DFT results

1. LaRh₃B₂ (P6/mmm): linear response in PBEsol λep 0.72 [experiment: electron–phonon coupling constant = 0.43 (hexagonal kagome-layered structure, by McMillan's formula, heat capacity with McMillan formula)]
2. HfNiAg (I4mm): r²SCAN, from the Fermi surface mean plasma energy ħω_p 4.20 eV
3. SrPo (Fm3̄m): r²SCAN+rVV10 shear modulus μ 21 GPa, Young's modulus E 51 GPa
4. TiNiSb (F-43m), (100) surface: r2SCAN workfunction 4.02 eV
5. Sb₂TeSe₂ (0001) surface (R3m): r²SCAN+rVV10 surface formation energy 0.18 J/m2
6. monoclinic NbTe₂ (C2/m): r²SCAN, from the Fermi surface mean plasma energy ħω_p 2.16 eV
7. Cs₂AsTe₃ (P2₁/c): HSE06 calculated energy gap 1.42 eV
8. Sc₆Te₂S (P2₁/c): r2SCAN electron-phonon resistivity at 300 K 197.0 micro-ohm cm
9. VCu (P4/nmm): r2SCAN mean imaginary relative permittivity ε″ due to interband transitions in the 800–2500 nm range 35.0, average C_abs/V of a small sphere in water (λ = 700–1350 nm) 3.26 μm² per μm³, average C_abs/V of a small sphere in water (λ = 400–700 nm) 11.1 μm² per μm³
10. Co₃InSn₂ (P6/mmm): r²SCAN+rVV10, with independent particles film extinction coefficient at 193 nm 2.43, index of refraction of the film at 193 nm 1.41, thickness for OD 3 at 193 nm 45 nm
11. Cd2TeSe (P-4m2): r²SCAN's bands fitted to HSE06's (with spin-orbit coupling) HSE06+SOC band gap of the bands used 1.11 eV
12. BaMgO₂ (P3₁21): derived from AMSET without the carriers' screening of phonons (r²SCAN's bands fitted to HSE06's, with spin-orbit coupling), and from the phonons' Boltzmann equation (r²SCAN) dimensionless figure of merit at 900 K, optimised over electron concentration, with the phonon thermal conductivity scaled from 300 K 0.0991
13. AgMgGaTe₃ (Cm): HSE06 calculated energy gap 1.06 eV
14. ThMgC (P4/nmm): vdW-DF3-opt2 V/N 20.0 Å³/atom
15. YAlSe₃ (Pm): r2SCAN B0 31 GPa
16. Ti₄TaIr (C2/m): r2SCAN V/N 16.3 Å³/atom
17. Lu₆FeBi₂ (P6̄2m): r²SCAN+rVV10 hyperbolic bandwidth 0.00 eV, chroma C* 2, lightness in CIE L*a*b* colour space 71, a* 1, CIELAB yellow-blue coordinate b* -1, lowest plasma energy ħω_p over all polarisations 1.89 eV
18. NiCoAs₂S₂ (P2₁): r2SCAN V/N 14.9 Å³/atom
19. Sr2Pt4As3 (I-4m2): r2SCAN V/N 20.7 Å³/atom
20. InZrS₂ (P3̄m1): r²SCAN+rVV10 ΔHf -1.32 eV atom⁻¹
21. L12 Fe₃Ni (111) surface: r2SCAN workfunction 4.91 eV
22. fluorite-type PtSn₂: r2SCAN B0 106 GPa
23. LaRhAl₆ (P4/mmm): r²SCAN+rVV10 density ρ 4.37 g/cm3, energy above the convex hull of competing phases 24 meV/atom, cohesive energy 4.64 eV atom⁻¹, N(EF) 0.28 per eV per atom
24. Ta₄SeS (P4mm): r²SCAN+D4 ΔHf -0.61 eV atom⁻¹
25. Sr₃Ni₄As₄ (Immm): r2SCAN ΔHf -0.79 eV atom⁻¹
26. Hf3C2O (Immm): r2SCAN ΔHf -1.67 eV atom⁻¹
27. HfTaC2 (R-3m): the Boltzmann equation for a metal (r²SCAN, scaled by Ziman's formula, with PBEsol's spin-orbit correction) phonon-limited resistivity at 77 K from the Ziman formula (r2SCAN, including any spin-orbit correction) 2.12 micro-ohm cm
28. La5Hg2 (C2/c), (111) surface: r2SCAN surface formation energy 0.85 J/m2
29. SrMg₂Ga₂N₄ (Cm): HSE06 lattice thermal conductivity along the most conductive direction at 300 K from the Boltzmann transport equation with HSE06 13.13 W m⁻¹ K⁻¹, κL enhancement of the isotopically pure crystal over natural abundance at 300 K in HSE06 1.77 %
30. SbTeSe₃ (012) surface (P2₁/m): r²SCAN+rVV10 (remark: perhaps lowered by a distortion) surface formation energy 0.19 J/m2
31. Li₃Mn₃Ti₂O₁₀ (P1̄): r²SCAN+U V/N 10.3 Å³/atom
32. ZrNiIn (P-62c): r2SCAN net magnetization 0.00 μ_B/atom